DFT results

With LDA, we obtain for Al4PAsSb2 (No. 1) a hole mass (harmonic mean over directions) of 0.208 m_e.

Calculations on WSSe (No. 187) (cell parameters taken from ReSSe) with PBE+D3(BJ) yield a computed smallest direct gap of 1.225 eV. As measured, WSSe (alloy, P63/mmc) has an optical gap of 1.77 eV (1 layer, micro-photoluminescence peak).

With r²SCAN, we obtain for silver cadmium aluminum telluride (AgCd2AlTe4) (No. 38) a hole mass (harmonic mean over directions) of 0.280 m_e and an energy relative to the Pmm2 order of -15.22 meV/atom.

Calculations on δ′-NbN (No. 194) with GGA-PBEsol yield a formation energy of -1.55 eV/atom. In the lab, NbN (ε, hexagonal, P63/mmc) shows a formation enthalpy of -236.6 kJ/mol.

With GGA-PBEsol, we obtain for thorium manganese nitride (Th2MnN3) (No. 12) a net magnetic moment of 0.00 μB/atom.

With RPBE, we obtain for magnesium cadmium zinc selenide (Mg2CdZnSe4) (No. 166) a computed smallest direct gap of 0.887 eV.

Calculations on hexagonal CuS (uniaxially strained by +1.2% along [0001]) with MACE-MPA-0 (machine-learned potential) yield a volume of 17.3 Å³/atom. In experiments on unstrained CuS (P63/mmc), the volume is 16.97 Å³/atom (diffraction).

With LDA, we obtain for B2 AgGd a volume of 22.7 Å³/atom. In experiments on AgGd (Pm-3m), the volume is 24.37 Å³/atom (diffraction).

With r²SCAN, we obtain for iron zinc oxide (FeZn4O5) (No. 1) a largest spin moment on one atom of 3.730 μB.

With GGA-PBE, we obtain for an isolated sheet of BiSb3Se2Te4 (uniaxially strained by +1% along a shortest lattice vector) an ionization energy of 5.07 eV.

Calculations on MgZnO2 (R-3m) (+1% uniaxial strain along [0001]) with GGA-PBEsol yield an energy relative to the unstrained cell of 0.751 meV/atom and a uniaxial stress, positive in tension of 2.750 GPa.

With GGA-PBE, we obtain for copper tin antimonide (Cu6SnSb) (No. 25) a formation energy of 0.03 eV/atom.